Sr6Ni in Pnma by DFT-PBEsol → volume per atom 45.0 Å³ per atom
rhombohedral Ca2NCl in R-3m by diffusion Monte Carlo on cohesion (with LDA's fixed nodes) → cohesive energy E_coh from diffusion quantum Monte Carlo 4.23 eV atom⁻¹
trigonal Pb3Zr2TiO9 in P3m1 by DFT (r2SCAN) → net spin moment 0.00 Bohr magnetons per atom
orthorhombic ZnFeRhO4 (211) surface in Imma by r2SCAN+U (remark: may be polar) → surface formation energy 1.58 J/m²
Hf3Zn5 in Cmcm, (011) surface by DFT (r2SCAN) → surface formation energy 1.84 J/m²
pyrite-type SiO2 by DFT (r2SCAN) → volume per atom 7.3 Å³ per atom; vs measured: SiO2 (P3221): volume 12.55 Å³/atom (diffraction)
rhombohedral Sr3RuO6 in R-3 by r2SCAN+U → bulk modulus B0 99 GPa
orthorhombic Ba2AgO3 in Immm by DFT (r2SCAN) → site magnetic moment (max.) 0.13 μB, Js 0.00 T, energy of the lowest non-ferromagnetic order relative to the ferromagnetic state -8 meV per magnetic atom
monoclinic ordered Ta0.75Nb0.25VO5 in Pm by DFT (r2SCAN) → heat of formation -2.81 eV atom⁻¹
cubic MgMo2O4 in Fd-3m, start: r²SCAN+U by DFT (r2SCAN+U) → band gap of the r2SCAN+U starting point for G0W0 2.77 eV
orthorhombic Ir4ZnB3 in Pmmm by DFT (r2SCAN) → volume per atom 11.5 Å³ per atom; vs measured: volume 11.44 Å³/atom (diffraction)
monoclinic K4P2O6·4H2O in P21/c by r2SCAN+rVV10 → bulk modulus B0 30 GPa
stannite Cu2ZnGeSe4 by hybrid DFT (HSE06) → computed direct gap Eg^dir 0.81 eV; vs measured: Cu2ZnGeSe4 (I-4): band gap 1.38 eV (powder, diffuse reflectance)
tetragonal ordered InAs0.5P0.5 in P-4m2 by AFQMC on cohesion (against r2SCAN) → auxiliary-field quantum Monte Carlo correction to the cohesive energy 0.09 eV atom⁻¹
ilmenite-type CuVO3 in R-3 by DFT (r2SCAN) → heat of formation -1.92 eV atom⁻¹
orthorhombic CaB2C6 in Fmm2, gap: HSE06, wavelength: 589, thickness: 500 by r2SCAN with independent particles and HSE06's gap, where absorption reaches 1 per μm → absorption onset (α = 1 μm⁻¹) 1.04 eV
monoclinic KCoN (012) surface in P21/c by DFT (r2SCAN) (remark: may be polar) → surface formation energy 0.47 J/m²
rhombohedral Lu3AlO6 (0001) surface in R-3 by DFT-PBEsol → surface formation energy 1.58 J/m²
monoclinic Na2Ti4O9 in C2/m by r2SCAN+U → heat of formation -3.04 eV atom⁻¹
Cu3Sn in P63/mmc by DFT (r2SCAN) → bulk modulus B0 124 GPa; vs measured: Cu3Sn (Pmmn): bulk modulus 113.8 GPa (ultrasonic pulse-echo)
monoclinic C6O3N6 (001) surface in P21 by r2SCAN+D4 → ionization potential 7.85 eV
tetragonal LaPd2Sb2 in P4/nmm by DFT (r2SCAN) → net spin moment 0.00 Bohr magnetons per atom
ScB3O6 in C2 by DFT (r2SCAN) → D_calc 2.51 g/cc, energy relative to competing phases 42 meV/atom, cohesion energy 6.84 eV atom⁻¹
ThCr2Si2-type BaCo2As2 in I4/mmm by DFT (r2SCAN) → heat of formation -0.63 eV atom⁻¹